Simulation summary

crystal; space group; method; result; measured
Sc3Hf3OsSb2; P-62m; r²SCAN; "density 9.23 g/cm³; energy above competing phases 86 meV/atom; cohesive energy 5.58 eV/atom; states at Fermi level 1.09 per eV per atom"; -
Rh3Pb3Sn4; Im-3m; PBEsol; "mean linear thermal expansion at 300 K in the full quasi-harmonic approximation by PBEsol 14.1 10⁻⁶/K; share of the other modes' expansion at 300 K that stiffening modes cancel, by PBEsol 0.0 %"; -
ScGeSi; Cmcm; PBEsol; theoretical band gap 0.00 eV; -
CaFeO2; P-4m2; r2SCAN+rVV10; "hole mass in the heaviest direction 2.26 mₑ; holes' distance to the next band at their edge 0.74 eV; electrons' least distance to the next band, among the states near their edge 0.83 eV; holes' least distance to the next band, among the states near their edge 0.06 eV"; -
Pd5Cu2In; P4/mmm; r²SCAN; formation energy -0.30 eV/atom; -
Zn3SiAs2Te2; C2; r2SCAN+rVV10; net magnetic moment 0.00 μB/atom; -
β-LiPb; Pm-3m; r²SCAN; volume 22.2 Å³/atom; volume 21.84 Å³/atom (diffraction)
ScTcAl2; Fm-3m; r²SCAN; formation energy -0.41 eV/atom; -